When Al1 Mg14 Zn1 in P-6m2 is calculated with r2SCAN meta-GGA (remark: metallic, and in good metals electrons carry most of the heat), the B/G is 1.86, the P-wave velocity V_P is 5.93 km s⁻¹, the v_t is 3.32 km s⁻¹, the average speed of sound is 3.70 km s⁻¹, the characteristic Debye temperature Θ is 396 K and the κ_min is 0.91 W/(m·K).
We ran r2SCAN meta-GGA on Ge1 Nb9 Pt4 in I4/mcm and found that its interband contribution to ε_2 at 3 eV is 20 and its interband contribution to ε_2 at 5 eV is 13.
When Si1 Sn3 Zr5 in P6_3/mcm is calculated with r2SCAN meta-GGA, the ratio of absorption cross-section to particle volume for a small sphere suspended in water at wavelengths of 400 to 700 nm is 14 μm²/μm³ and the ratio of absorption cross-section to particle volume for a small sphere suspended in water at wavelengths of 700 to 1350 nm is 5.0 μm²/μm³.
We ran r2SCAN meta-GGA on Au5 Ga1 Zn1 in Cmcm and found that its L* value is 85, its CIELAB red-green coordinate a* is 1, its b* value is 4 and its metric chroma C*_ab is 4.
When Ac1 H2 Pt1 in R-3m is calculated with r2SCAN meta-GGA, the luminous transmittance of a 10 nm thick film is 79 %, the hyperbolic spectral bandwidth Δ(ħω) is 0.00 eV and the avg. Im ε_inter for λ from 800 to 2500 nm is 11.
When Ag1 La1 Se4 Sr2 in P2/m is calculated with r²SCAN+rVV10, the bandgap pressure coefficient α_P is -58.8 meV/GPa, the calculated ∂E_g/∂(ln V) is 3.09 eV, the calculated change in the smallest direct energy gap per unit volumetric strain is 2.37 eV and the bulk modulus is 52.5 GPa.
We ran r2SCAN meta-GGA on Ba1 In1 Rh1 Sn1 in R3m and found that its product of resistivity and electron mean free path along the least favourable axis is 20.6 ×10⁻¹⁶ Ω m².
When N3 P1 Zr4 in P6_3/mmc is calculated with r2SCAN meta-GGA, the optical reflectivity R at 450 nm is 55 %, the optical reflectivity R at 550 nm is 75 %, the optical reflectivity R at 633 nm is 74 % and the optical reflectivity R at 650 nm is 73 %.
We ran r²SCAN+rVV10 on C10H8N4O2 in P-1 and found that its mean atomic volume is 10 Å³ per atom. In experiments on it, the volume is 10.26 Å³/atom (293 K, diffraction).
We ran r2SCAN meta-GGA on Cd1 Er1 Ni4 in F-43m and found that its avg. Bader charge (Er) is 1.53 e, its avg. Bader charge (Ni) is -0.40 e and its avg. Bader charge (Cd) is 0.09 e.
When B2 Co5 Y2 in Cmcm is calculated with r2SCAN meta-GGA, the average QTAIM atomic volume of Y is 13.8 Å^3, the average QTAIM atomic volume of Co is 13.2 Å^3 and the average QTAIM atomic volume of B is 8.5 Å^3.
We ran r2SCAN meta-GGA on C1 Ni1 Y1 in P4_2/mmc and found that its real part of the dielectric constant at a wavelength of 633 nm is 3.6 and its imaginary part of the dielectric function at 633 nm is 12.
We ran r²SCAN+rVV10 on antiperovskite Pr3InN and found that its formation energy is -1.0 eV per atom.
When Sc4Sb2AsS in P2/m is calculated with r2SCAN meta-GGA, the Sc-3d N(E_F) per eV per Sc atom is 0.48, the Sb-5s N(E_F) per eV per Sb atom is 0.002, the Sb-5p N(E_F) per eV per Sb atom is 0.097, the As-4s N(E_F) per eV per As atom is 0.003, the As-4p N(E_F) per eV per As atom is 0.056 and the S-3p N(E_F) per eV per S atom is 0.039.
We ran r2SCAN meta-GGA on Al1 La1 Mg1 in P6_3mc and found that its magnitude of the Mg quadrupole coupling constant is 7.95 MHz, its maximum magnesium nuclear quadrupole resonance (NQR) frequency is 2.38 MHz, its electric field gradient V_zz at Al is 1.11 ×10²¹ V/m², its Al quadrupolar asymmetry parameter η_Q is 0.00, its magnitude of the Al quadrupole coupling constant is 3.94 MHz and its maximum aluminum nuclear quadrupole resonance (NQR) frequency is 1.18 MHz.
When SrNi2B2N in I4/mmm is calculated with r2SCAN meta-GGA, the bulk modulus B is 157 GPa.
We ran r2SCAN meta-GGA on Ba1 In5 Pt1 in P4/mmm and found that its DOS(E_F) is 0.35 per eV per atom.
We ran r2SCAN meta-GGA on Cu8 In3 Sc1 in R3m and found that its Sc-3d N(E_F) per eV per Sc atom is 0.29, its Cu-3d N(E_F) per eV per Cu atom is 0.059, its In-5s N(E_F) per eV per In atom is 0.045 and its In-5p N(E_F) per eV per In atom is 0.24.
We ran r2SCAN meta-GGA on Rb4Bi2O5 in Cm and found that its shortest Bi–O distance is 2.02 Å and its shortest Rb–O distance is 2.75 Å.
We ran r²SCAN+U shifted to the HSE06 gap on TlCuFeF6 in C2 and found that its long-wavelength index of refraction is 1.56, its optical dielectric constant is 2.44, its refractive index at 589 nm is 1.58, its birefringence Δn at long wavelengths is 0.041, its birefringence at 589 nm is 0.045 and its reciprocal dispersive power is 41.
We ran r²SCAN+rVV10 shifted to the HSE06 gap on Sr3SnS4 in I4/mmm and found that its index of refraction at 589 nm for light polarized perpendicular to the c-axis is 3.17 and its refractive index along the c axis at 589 nm is 2.60.
We ran r2SCAN meta-GGA on Ga4 Ir1 Pd2 Sr1 in R-3m and found that its formation energy is -0.6 eV per atom.
We ran r²SCAN+rVV10 on C15H14N4O6 in P-1 and found that its formation energy is -0.1 eV per atom.
When HfNiSi3 in Cmmm is calculated with r2SCAN meta-GGA, the real part of the dielectric constant at a wavelength of 633 nm is 4.3 and the imaginary part of the dielectric function at 633 nm is 21.
We ran r2SCAN meta-GGA on Ga3 Mn1 Zr4 in Pmm2 and found that its electric field gradient V_zz at Mn is 3.41 ×10²¹ V/m², its Mn quadrupolar asymmetry parameter η_Q is 0.96, its magnitude of the Mn quadrupole coupling constant is 27.2 MHz and its maximum manganese nuclear quadrupole resonance (NQR) frequency is 7.24 MHz.
We ran r2SCAN meta-GGA on LaIrPtIn5 in Imm2 and found that its La-5d N(E_F) per eV per La atom is 0.33, its La-4f N(E_F) per eV per La atom is 0.086, its Ir-5d N(E_F) per eV per Ir atom is 0.35, its Pt-5d N(E_F) per eV per Pt atom is 0.15, its In-5s N(E_F) per eV per In atom is 0.036 and its In-5p N(E_F) per eV per In atom is 0.20.
When Cr1 Fe1 V2 in Fm-3m is calculated with r2SCAN meta-GGA, the saturation magnetisation μ_0M_s is 0.13 T and the spin polarization at E_F is 14 %.
We ran r2SCAN meta-GGA on Co7 Cr1 in P-6m2 and found that its product of resistivity and electron mean free path along the least favourable axis is 15.2 ×10⁻¹⁶ Ω m² and its transport spin polarization is 18 %.
We ran r²SCAN+rVV10 on C14H13N3 in P-1 and found that its mean atomic volume is 9 Å³ per atom.
We ran r2SCAN meta-GGA on Mo4 Ti1 V1 in P4/mmm and found that its formation energy is -0.1 eV per atom.
When Ge3 Pt4 Y2 Zn1 in P-4m2 is calculated with r2SCAN meta-GGA, the optical reflectivity R at 450 nm is 41 %, the optical reflectivity R at 550 nm is 45 %, the optical reflectivity R at 633 nm is 51 % and the optical reflectivity R at 650 nm is 53 %.
When Ag2 Mg1 Sr2 in C2/c is calculated with r2SCAN meta-GGA, the magnitude of the Mg quadrupole coupling constant is 3.01 MHz, the maximum magnesium nuclear quadrupole resonance (NQR) frequency is 0.859 MHz, the electric field gradient V_zz at Ag is 6.53 ×10²¹ V/m² and the Ag quadrupolar asymmetry parameter η_Q is 0.68.